chalcopyrite silver indium telluride / PET-MAD-S 1.6+D3(BJ) (machine-learned potential) / volume: 33.4 Å³ per atom [experiment: volume 33.02 Å³/atom (diffraction)]
BaBi$_{2}$O$_{4}$ (space group C2/m, #12) / HSE06+D3(BJ) / theoretical band gap: 3.75 eV
ZrOsAs (space group P31m), P substituting for As (next to 6 Os and 3 Zr), 1 in 9 / DFT-PBEsol / density of states within about 0.4 eV of the Fermi level: 0.489 states/eV per atom
Ba$_{4}$NiSbO$_{8}$ (space group Cmmm, #65), neutral missing O atom (next to 1 Sb), simulation box of 28 atoms / DFT-r2SCAN / mean outward shift of the defect site's first shell of neighbours: 0.024 Å / largest shift of a host atom: 0.085 Å
RbVBr$_{3}$ (space group P6$_{3}$/mmc, #194), neutral missing Rb atom, relative to the pure elements, supercell of 30 atoms / DFT (LDA) / defect formation energy: 2.18 eV
Mg$_{2}$PdAu$_{8}$ (space group C2/m, #12) / r²SCAN+SOC (remark: doubtful: it includes the strain energy of another functional's geometry) / energy of formation: -0.35 eV per atom
gallium antimonide (GaSb), Ga-site Zr, 1/16 substitution / DFT-HSE06 / theoretical widest gap near the Fermi level: 0.862 eV / theoretical gap between filled and empty levels: 0.000 eV [experiment: undoped GaSb (F-43m): band gap 0.67 eV (direct)]
Ca3PbH2 (space group Cmcm), (110) surface, 20.8 Å film / DFT-r2SCAN / surface energy: 0.88 J/m²
In4Sb4SeS3 (space group Cm) / HSE06+D3 / volume: 32.1 Å³ per atom
RhPd8 (space group I4/mmm), neutral Pd vacancy (next to 11 Pd and 1 Rh), 27-atom cell, Rh-rich / DFT-HSE06 (remark: doubtful: it includes the strain energy of another functional's geometry) / defect formation energy: 1.35 eV
Y$_{2}$Cu$_{3}$Zn$_{4}$Al (space group P-4m2, #115), Al-site Ga, 1/4 substitution / r²SCAN+SOC / density of states within about 0.4 eV of the Fermi level: 0.506 states/eV per atom
ReSTe (space group F-43m, #216), Re-site Sn, 1/16 substitution / DFT-PBEsol (remark: doubtful: the moment doesn't fit the electron count, so bands are partly filled on this k-mesh) / net spin moment of the cell: 1.75 μB / largest spin moment on one atom: 0.352 μB
Hg2Zn3Se4Te (space group R3m) / HSE03 / theoretical band gap: 0.49 eV
WTiO$_{4}$, film with its surfaces parallel to the (110) planes, ~7 Å slab cut parallel to the {100} planes of the tetragonal parent structure / optPBE-vdW / work function: 4.99 eV
Bi$_{3}$Se$_{3}$O (space group P6$_{3}$/m, #176), (0001) surface plane, 15.1-Å-thick slab / DFT-HSE06 (remark: doubtful: it includes the strain energy of another functional's geometry) / surface energy: 0.14 J/m²
BaMgBiF (space group P4/nmm, #129), (100) surface plane, 9.3-Å-thick slab / PBEsol+D3 / ionization potential: 2.86 eV
BaSr2CaS4 (space group Cmmm) / DFT-r2SCAN / bulk modulus: 52 GPa
Au$_{8}$Ag$_{3}$Ga$_{2}$ (space group Cmmm, #65) / DFT-PBEsol / elastic Debye temperature: 165.6 K
Nb$_{2}$PtGa$_{3}$ (space group P6$_{3}$/mmc, #194), neutral missing Nb atom, simulation box of 36 atoms / r²SCAN+rVV10 / density of states within about 0.4 eV of the Fermi level: 0.403 states/eV per atom
AgSn$_{4}$ (space group C2/m, #12) / DFT-PBEsol / density of states within about 0.4 eV of the Fermi level: 0.444 states/eV per atom
TiMnRuAl (space group F-43m), (110) surface, 6.3 Å film / MS-B86bl (remark: doubtful: it includes the strain energy of another functional's geometry) / surface energy: 2.17 J/m²
theta-Al2O3 (space group C2/m), (100) surface, 17.2 Å film / DFT-PBEsol / electron affinity: 2.52 eV [experiment: Al2O3 (phase not stated): electron affinity 1 eV]
LaRhAgGa2 (space group Cmme), Cu substituting for Ag, 1 in 6 / DFT-PBEsol / density of states within about 0.4 eV of the Fermi level: 0.538 states/eV per atom
K$_{3}$WO$_{3}$F$_{3}$ (space group R3, #146), K-site Ba (site 2 of 3), 1/12 substitution / DFT-PBEsol / theoretical widest gap near the Fermi level: 4.389 eV / theoretical gap between filled and empty levels: 0.071 eV [experiment: undoped K3WO3F3 (phase not stated): band gap 4.3 eV (single crystal, inter-band transition energy)]
K$_{2}$CdSnS$_{4}$ (space group C2, #5), (100) surface plane, 10.6-Å-thick slab / HISS / theoretical band gap: 3.39 eV [experiment: bulk K2CdSnS4 (monoclinic): band gap 2.2 eV]
ZrGa$_{2}$Al$_{3}$ (space group C2/c, #15), (001) surface plane, 11.7-Å-thick slab / HSE12s / work function: 4.06 eV
AlB7N4P4 (space group Cm) / r²SCAN+D3(BJ) / density of states within about 0.4 eV of the Fermi level: 0.062 states/eV per atom
TiRuIrAl, (110) film, about 11 Å thick, with Ga for the outermost Al / DFT-r2SCAN / theoretical band gap: 0.00 eV
Ca$_{2}$Pd$_{4}$AlGe$_{3}$ (space group P-4m2, #115), neutral missing Pd atom (site 3 of 3), simulation box of 30 atoms / HSE12 / density of states within about 0.4 eV of the Fermi level: 0.381 states/eV per atom
Rb2CdF2Cl2 (space group I4/mmm), (100) surface, 11.4 Å film / DFT-r2SCAN / ionization potential: 6.29 eV
PdSnSe$_{2}$ (space group R-3m, #166), (11-20) surface plane, 7.9-Å-thick slab / DFT-HSE06 / density of states within about 0.2 eV of the Fermi level: 0.380 states/eV per atom
Ba$_{2}$V$_{5}$O$_{9}$ (space group P4/mmm, #123), O-site N (site 4 of 4), 1/18 substitution / r²SCAN+rVV10 / substitution energy: 3.04 eV